Simulation summary

2H-AlN, biaxially strained by -3.6% in the (101̄0) plane; PBEsol+D3(BJ); volume: 9.9 Å³/atom; vs measured: unstrained AlN (P63mc): volume 10.43 Å³/atom (diffraction)
akimotoite (MgSiO₃); DFT (PBEsol); volume: 8.8 Å³/atom; vs measured: volume 8.75 Å³/atom (diffraction)
SrRuTeO6 (P312), at 5 GPa; optB88-vdW; volume: 13.7 Å³/atom
cotunnite HfO₂; MS-B86bl; volume: 9.9 Å³/atom; vs measured: HfO2 (P21/c): volume 11.53 Å³/atom (diffraction)
CdPtSn₂O₆ (Cmmm, #65), at p = 3 GPa; rev-vdW-DF2; volume: 12.7 Å³/atom
LuSF (Cmcm, #63); DFT (PBEsol); volume: 15.6 Å³/atom; vs measured: LuSF (R-3m): volume 18.72 Å³/atom (diffraction)
V₂Ru₃In (P4/mmm, #123); r2SCAN meta-GGA; volume: 14.5 Å³/atom
Li₂HfCl₆ (R3̄, #148), [112̄0] axis strained uniaxially by -1%; PET-OMat-S+D3(BJ) (machine-learned potential); volume: 21.9 Å³/atom
Sc₂Te₃ (C2/c, #15), at p = 6 GPa; BEEF-vdW; volume: 27.2 Å³/atom; vs measured: Sc2Te3 (Fddd) at ambient pressure: volume 29.41 Å³/atom (298 K, diffraction)
TaAlN (P4/nmm, #129); TPSS; volume: 13.1 Å³/atom
SrMgAu₂In₂ (P3̄m1, #164); optPBE-vdW; volume: 24.9 Å³/atom
CsRbK₂BeAs₂ (R3m, #160); r2SCAN meta-GGA; volume: 38.0 Å³/atom
In₄PAs₃ (I4̄2m, #121); DFT (PBEsol); volume: 27.5 Å³/atom
Ba₄Ag (Pm3̄m, #221); SevenNet-0 (machine-learned potential); volume: 55.7 Å³/atom
TaMoW2 (P2/m); r2SCAN+SOC; volume: 16.3 Å³/atom
Sc₂Se₂Te (Immm, #71), at p = 4 GPa; LAK; volume: 26.1 Å³/atom